Ce2CN2O2 (P-3m1): theory against experiment

### Lattice constant a
| source | value | notes |
|---|---|---|
| PBEsol | 3.868 Å | calculated |
| measured | 3.947 Å | powder X-ray diffraction |
| measured | 3.944 Å | powder X-ray diffraction |

### Lattice constant c
| source | value | notes |
|---|---|---|
| PBEsol | 8.254 Å | calculated |
| measured | 8.361 Å | powder X-ray diffraction |